According to vdW-DF-cx, SrRhIrGe$_{2}$ in No. 119 (+1.5% (110) biaxial strain, out-of-plane dimension fixed) has a calculated band gap of 0.0 eV.

According to r²SCAN, Cs$_{3}$RhF$_{6}$ in No. 225 has a calculated band gap of 2.8 eV.

According to PBEsol+DMFT, MgMnCu$_{4}$Al$_{2}$ in No. 123 (fixed MgMnCu$_{4}$Zn$_{2}$ cell) has a calculated band gap of 0.0 eV.

At the PBEsol level, Sn2Sb2Te3S2 in Cm (-4.5% biaxial strain in the (100) plane) shows a calculated band gap of 0.0 eV.

At the HSE06 level, Zr$_{4}$NbC$_{4}$ in No. 87 shows a calculated band gap of 0.0 eV.

At the PBEsol level, ZnNbVO$_{6}$ in No. 8 (+2% strain applied along the [100] axis) shows a calculated band gap of 2.2 eV.

According to HSE06, ZrNbCN in Pmma (+0.5% biaxial strain in the (001) plane) has a calculated band gap of 0.0 eV.

According to MS0, Co4ZnGaN2 in P-6m2 has a calculated band gap of 0.0 eV.

At the HSE06 level, tetragonal yttrium disilicide ((001) plane strained biaxially by +3.6%) shows a calculated band gap of 0.0 eV. Experiment gives unstrained YSi2 (phase not stated) a band gap of 0 eV (metallic, no gap).

At the HSE06 level, Ti$_{2}$AuAl in No. 139 (fixed Hf$_{2}$AuAl cell) shows a calculated band gap of 0.0 eV.

According to HSE06, Y$_{2}$BiC$_{2}$ in No. 139 has a calculated band gap of 0.0 eV.

At the HSE06 level, Ta2VO6 in P42/mnm (+3% biaxial strain in the (001) plane, other dimensions held) (remark: not the ground state) shows a calculated band gap of 1.2 eV.

At the MS-PBEl level, Mg$_{4}$HgS$_{5}$ in No. 166 shows a calculated band gap of 1.1 eV.

At the HSE06 level, famatinite-type In$_{3}$GaAs$_{4}$ (+1.5% strain applied along the [001] axis) shows a calculated band gap of 0.5 eV. Measurements on unstrained In0.75Ga0.25As (alloy, F-43m) find a band gap of 0.57 eV (12 K, band-to-band photoluminescence peak).

According to r2SCAN+D3(BJ), Zr$_{4}$S$_{2}$Se$_{5}$Te in No. 156 ((0001) plane strained biaxially by +0.75%) has a calculated band gap of 0.0 eV.

According to r2SCAN+SOC, CaZnGe in No. 194 has a calculated band gap of 0.0 eV.